DFT (r2SCAN) predicts that a neutral Al interstitial in In2Al (Fddd) (36-atom cell) has a maximum change in position of a host atom of 1.020 Å. DFT (r2SCAN) predicts that the (110) surface of IrGaGe2 (Cmcm) (10.7 Å film) has an E_surf of 1.23 J m-2. DFT-PBEsol gives the (001) face of Mg-Er compound MgEr2 (I4/mmm) (13.2-Å-thick slab) (remark: doubtful) a net magnetic moment μ of 1.55 Bohr magnetons per atom. DFT (r2SCAN) gives Ta2CSi (P63/mmc) an a of 3.225 Å and a cell parameter along the c axis of 12.22 Å. DFT-PBEsol gives MgAg2SiTe3S (Cm) (remark: doubtful) a hole eff. mass (directional harmonic avg.) of 0.518 m0. hybrid DFT (HSE06) gives a La dopant on an Y site in Mg-Y-Pt-Al compound Mg3Y3Pt2Al (P31m) (1 in every 9 substituted) a density of electronic states g(E) within roughly 0.4 eV on either side of the Fermi level of 0.570 states/eV per atom. hybrid DFT (HSE06) predicts that the La-Ce-Ni-Bi compound LaCeNi2Bi2 (P-4m2) has a largest local spin magnetic moment μ_spin of 0.989 Bohr magnetons. r²SCAN+SOC gives Ca2Ag2Al3 (C2/m) a density of electronic states g(E) within roughly 0.4 eV on either side of the Fermi level of 0.451 states/eV per atom. DFT (r2SCAN) gives the (010) face of TmSeO3Cl (Pnma) (6.9-Å-thick slab) a CBM depth below vacuum of 6.18 eV. PET-OMat-S+D3(BJ) (machine-learned potential) gives a Sn dopant on a Ga site (site 4 of 6) in Ga6Te3SeS2 (Cm) (1 in every 18 substituted) a substitution energy of 0.72 eV. DFT (r2SCAN) gives a Ta dopant on a Zr site (site 3 of 4) in Zr4HfC2N3 (I4mm) (1 in every 20 substituted) an a of 3.259 Å, a cell parameter along the c axis of 23.11 Å, a mean dopant-site bond length (CN = 6) of 2.263 Å and a volumetric strain based on volume per atom of -0.711 %. DFT (r2SCAN) gives the (001) face of barium titanium sulfide (BaTiS4) (C2/c) (8.3-Å-thick slab) an E_vac − E_VBM of 5.37 eV. SOGGA gives the (101) face of barium aluminum silicide (BaAl2Si2) (I4/mmm) (12.0-Å-thick slab) an E_surf of 0.93 J m-2. DFT (r2SCAN) gives a neutral S vacancy (3-fold site) in GaSeS (P1) (36-atom cell) a mean outward NN displacement Δr around the defect of -0.017 Å and a maximum change in position of a host atom of 0.726 Å. DFT (r2SCAN) gives Ga substituting for B (4-fold site) in KB3H8 (P21/m) (1 in 12) a substitution energy of 0.99 eV. DFT (r2SCAN) predicts that a neutral vacant P site (next to 6 Hf and 3 Ti) in hafnium titanium phosphide (HfTiP) (P31m) (27 atoms/cell) has a mean outward NN displacement Δr around the defect of -0.002 Å and a maximum change in position of a host atom of 0.128 Å. DFT-PBEsol predicts that a neutral Ca-on-Cu antisite in CaMg2Cu2 (I4/mmm) (25-atom cell) has a density of electronic states g(E) within roughly 0.4 eV on either side of the Fermi level of 0.521 states/eV per atom. DFT-PBEsol predicts that a neutral vacant Si site (next to 4 Si) in Si3C (P-3m1) (32-atom host supercell, Si-rich regime) (remark: doubtful) has a defect formation enthalpy ΔHf of 0.00 eV. DFT-PBEsol predicts that SrIn2S4 (I422) has a volume per atom of 25.2 Å³/atom. As measured, SrIn2S4 (Fddd) has a volume of 25.66 Å³/atom (diffraction). hybrid DFT (HSE06) predicts that the (001) face of palladium phosphide (Pd4P) (I41/a) (5.6-Å-thick slab) has a density of electronic states g(E) within roughly 0.2 eV on either side of the Fermi level of 0.441 states/eV per atom. DFT (r2SCAN) predicts that the (001) face of Ba-Cu-Ga compound BaCuGa2 (Cmcm) (3.5-Å-thick slab) has a calculated band gap of 0.00 eV. DFT-PBEsol predicts that barium zirconium oxide (Ba2Zr6O13) (C2/m) has a density of electronic states g(E) within roughly 0.4 eV on either side of the Fermi level of 0.182 states/eV per atom. DFT (r2SCAN) predicts that a Ti dopant on a Zr site in Al3Au2IrZrHf2 (Amm2) (1 in every 4 substituted) has a substitution energy of 0.63 eV. DFT (LDA) predicts that a neutral native Sr interstitial in strontium gallium germanide (Sr2Ga2Ge) (C2/m) (30 atoms/cell) has a density of electronic states g(E) within roughly 0.4 eV on either side of the Fermi level of 0.388 states/eV per atom. LAK predicts that neutral Li in an interstitial position in rock-salt tin selenide (Fm-3m) (32-atom host supercell, Sn-rich regime) (remark: doubtful: the cells may differ in a second way, such as a distortion that only some of them made, so their differences needn't come from the stated change) has a defect formation enthalpy ΔHf of -1.56 eV. PET-OMAD-S (machine-learned potential) gives the (100) face of Sc-Ru-In compound Sc2Ru3In (Cmmm) (6.6-Å-thick slab) an E_surf of 1.98 J m-2. rev-vdW-DF2 gives a sheet of Tl5InS4 (C2/m) (1 layer) a calculated band gap of 0.51 eV. r²SCAN+rVV10 gives neutral B on the Fe site in calcite-type iron borate (40 atoms/cell) a calculated largest Eg near the Fermi energy of 1.718 eV and a calculated energy of the lowest unoccupied state relative to the highest occupied state of 1.718 eV. r²SCAN+rVV10 predicts that the (001) face of MnSe2O5 (C2/c) (5.1-Å-thick slab) (remark: doubtful: it includes the strain energy of another functional's geometry) has an E_surf of 0.38 J m-2. HISS predicts that a neutral Sn interstitial in Fe3Sn4 (C2/m) (28-atom cell) has a density of electronic states g(E) within roughly 0.4 eV on either side of the Fermi level of 0.227 states/eV per atom, a spin polarization around the Fermi energy of -7.00 %, a total spin magnetic moment of the cell of 0.379 Bohr magnetons and a largest local spin magnetic moment μ_spin of 2.786 Bohr magnetons. hybrid DFT (HSE06) gives the (110) surface of Pd7In3 (C2/m) (7.8 Å film) (remark: doubtful: it includes the strain energy of another functional's geometry) an E_surf of 1.37 J m-2. r²SCAN+D3(BJ)-ATM predicts that the (110) face of ordered SrMg0.5Zn0.5 (Fm-3m) (11.2-Å-thick slab) has a work function φ of 2.82 eV.